Calculated properties

- rhombohedral Li3Al2 (space group R-3m): GGA-PBE shear modulus of elasticity 34 GPa, Young's modulus 80 GPa
- rhombohedral Y2Rh3Ga (space group R-3m): r²SCAN shear modulus of elasticity 51 GPa, Young's modulus 137 GPa
- orthorhombic MgTa2S4 (space group Pmma): r²SCAN shear modulus of elasticity 65 GPa, Young's modulus 161 GPa
- antifluorite magnesium stannide: r2SCAN+rVV10 shear modulus of elasticity 37 GPa, Young's modulus 88 GPa [lab value: shear modulus = 34.2 GPa (single crystal, isotropic average of measured single-crystal elastic constants)]
- red bronze KMo3O9 (space group C2/m): r2SCAN+rVV10 shear modulus of elasticity 38 GPa, Young's modulus 94 GPa
- CuPN2 (space group I-42d): r2SCAN+rVV10 shear modulus of elasticity 108 GPa, Young's modulus 280 GPa
- ZrGeTe4 (space group Cmc21): r²SCAN shear modulus of elasticity 15 GPa, Young's modulus 36 GPa
- alpha-vanadium(IV) oxide sulfate: r2SCAN+rVV10 shear modulus of elasticity 56 GPa, Young's modulus 132 GPa
- tetragonal CeRu2Si2 (space group I4/mmm): r²SCAN shear modulus of elasticity 84.9 GPa, Young's modulus 211 GPa
- monoclinic sodium triborate (space group C2/c): r2SCAN+rVV10 shear modulus of elasticity 47 GPa, Young's modulus 113 GPa
- BeSO4 (space group I-4): r2SCAN+rVV10 shear modulus of elasticity 38 GPa, Young's modulus 87 GPa
- rhombohedral Co3Al3Cr2O12 (space group R3): r2SCAN+U shear modulus of elasticity 147.6 GPa, Young's modulus 368 GPa
- hexagonal Pt3Pb4Bi (space group P6_3/mmc): r²SCAN shear modulus of elasticity 20 GPa, Young's modulus 55 GPa
- ZrNiAl (space group P-62m): r²SCAN shear modulus of elasticity 77.8 GPa, Young's modulus 199 GPa
- hexagonal Ir2Cu (space group P-6m2): r²SCAN shear modulus of elasticity 137 GPa, Young's modulus 354 GPa
- cubic LaY3 (space group Pm-3m), spin polarization neglected: r²SCAN shear modulus of elasticity 14 GPa, Young's modulus 37 GPa
- tetragonal TiRhPd2 (space group P4/mmm): r²SCAN shear modulus of elasticity 99 GPa, Young's modulus 257 GPa
- cubic TaV3Re4 (space group Im-3m): r²SCAN shear modulus of elasticity 157 GPa, Young's modulus 401 GPa
- tetragonal ScCr2Al4 (space group I4/mmm): r²SCAN shear modulus of elasticity 78 GPa, Young's modulus 181 GPa
- LaAl2 (space group P6/mmm): r²SCAN shear modulus of elasticity 49 GPa, Young's modulus 117 GPa
- Cr5MnB4 (space group P4/m), no spin: GGA-PBE shear modulus of elasticity 200 GPa, Young's modulus 493 GPa
- tetragonal La2Rh2In (space group P4/mbm): r²SCAN shear modulus of elasticity 26.2 GPa, Young's modulus 71 GPa
- tetragonal CsTaO2F2 (space group P4/mmm): r2SCAN+rVV10 shear modulus of elasticity 54 GPa, Young's modulus 137 GPa
- tetragonal EuCuAs (space group I4_1md): r²SCAN shear modulus of elasticity 47 GPa, Young's modulus 115 GPa
- cubic silver(I,III) oxide (space group Pm-3m): GGA-PBE shear modulus of elasticity 36 GPa, Young's modulus 98 GPa
- orthorhombic MgCd2S3 (space group Cmc2_1): r2SCAN+rVV10 shear modulus of elasticity 17 GPa, Young's modulus 47 GPa
- tetragonal HfNbN2 (space group P4/mmm), spin polarization neglected: r²SCAN shear modulus of elasticity 151 GPa, Young's modulus 389 GPa
- tetragonal TiBeAs (space group P4/nmm): r²SCAN shear modulus of elasticity 40 GPa, Young's modulus 109 GPa
- rhombohedral LuZrNS (space group R3m): GGA-PBE shear modulus of elasticity 103 GPa, Young's modulus 252 GPa
- Ba2Mg(BO3)2 (space group R-3m): r2SCAN+rVV10 shear modulus of elasticity 32 GPa, Young's modulus 86 GPa
- tetragonal EuOs2P2 (space group I4/mmm): r²SCAN shear modulus of elasticity 60.1 GPa, Young's modulus 149 GPa
- CeCrFeB6 (space group Imm2): r²SCAN shear modulus of elasticity 192 GPa, Young's modulus 440 GPa